Simulation summary

1. alpha-FeP4 (P21/c): rev-vdW-DF2 volume 14 Å³ per atom [expt.: FeP4 (C2221): volume 14.13 Å³/atom (diffraction)]